{"formula": "ZnSiP2", "sg": "Pmn2_1, no. 31", "xc": "PET-MAD-S 1.6 (machine-learned potential)", "volume [Å³ per atom]": 19.0}
{"formula": "monoclinic ZrO2", "case": "biaxial ε∥ = +0.8%, (010) plane", "xc": "PBEsol", "energy relative to the unstrained cell [meV/atom]": 1.036, "mean in-plane stress, positive in tension [GPa]": 1.909}
{"formula": "MnP-type IrSi", "case": "under an applied pressure of 10 GPa", "xc": "r2SCAN", "longest distance from Si to its first shell of neighbours [Å]": 2.653, "change in volume [%]": -4.032}
{"formula": "PtNi7Ge7Si", "sg": "Cm", "case": "+1.6% biaxial strain in the (001) plane, other dimensions held", "xc": "r2SCAN", "density of states within about 0.4 eV of the Fermi level [states/eV per atom]": 0.321, "energy relative to the unstrained cell [meV/atom]": 6.748, "mean in-plane stress, positive in tension [GPa]": 4.586}
{"formula": "Fe3Co3PtNi5", "sg": "Pm, no. 6", "case": "+2.4% uniaxial deformation along [001]", "xc": "PBEsol", "net moment [μB per atom]": 1.37}
{"formula": "Mg4PbSiO8", "sg": "F-43m", "xc": "PET-OMat-S (machine-learned potential)", "volume [Å³ per atom]": 11.1}
{"formula": "Y2Re4SnGeC2", "sg": "Amm2, no. 38", "xc": "PET-OMat-S (machine-learned potential)", "volume [Å³ per atom]": 17.2}
{"formula": "ordered Ge0.2Si0.8C", "sg": "I-4, no. 82", "xc": "MACE-MPA-0 (machine-learned potential)", "elastic constant C44 [GPa]": 212.8, "Poisson's ratio (Hill average)": 0.207, "Vickers hardness (empirical estimate) [GPa]": 22.70, "longitudinal speed of sound in a polycrystal [km/s]": 10.43, "transverse speed of sound in a polycrystal [km/s]": 6.337, "elastic Debye temperature [K]": 941.0}
{"formula": "Ba2Hf2O5S", "sg": "Pmmm, no. 47", "case": "under an applied pressure of 6 GPa", "xc": "PBE", "volume [Å³ per atom]": 16.0}
{"formula": "B3 AlSb", "xc": "r2SCAN+D4", "calculated smallest direct gap [eV]": 2.090, "measured": "smallest direct gap = 2.22 eV (zincblende, 298 K, electroreflectance)"}
{"formula": "H12CuSnN2O6", "sg": "P-1", "xc": "r2SCAN+D3(BJ)", "volume [Å³ per atom]": 7.5, "measured": "volume = 7.88 Å³/atom (diffraction)"}
{"formula": "NbCoSi", "sg": "P-62m, no. 189", "xc": "PET-OMat-S (machine-learned potential)", "elastic constant C44 [GPa]": 132.3, "Poisson's ratio (Hill average)": 0.301, "longitudinal speed of sound in a polycrystal [km/s]": 6.612, "transverse speed of sound in a polycrystal [km/s]": 3.528, "elastic Debye temperature [K]": 492.0}
{"formula": "WS2", "sg": "P6_3/mmc, no. 194", "case": "uniaxial [11-20] strain of +3%, laterally clamped", "xc": "GFN1-xTB (tight binding)", "energy relative to the unstrained cell [meV/atom]": 9.028, "uniaxial stress, positive in tension [GPa]": 5.435}
{"formula": "Mg3CuO4", "sg": "Pm-3m, no. 221", "xc": "r2SCAN", "volume [Å³ per atom]": 9.2}
{"formula": "HfSe2", "sg": "P6_3/mmc, no. 194", "xc": "LDA", "remark": "doubtful", "density of states within about 0.2 eV of the Fermi level [states/eV per atom]": 0.188}
{"formula": "Ga2Al2PAs3", "sg": "Cm, no. 8", "case": "-2% uniaxial deformation along [100]", "xc": "PBE+D4", "hole mass (harmonic mean over directions) [m_e]": 0.200}